When Li2MgGeO4 [Pmn21] is calculated with HSE06, the calculated VBM–CBM gap is 5.8 eV. In experiments on Li2MgGeO4 (Pmn21), the band gap is 5.47 eV (orthorhombic Pmn2_1, powder, 300 K, diffuse reflectance spectroscopy).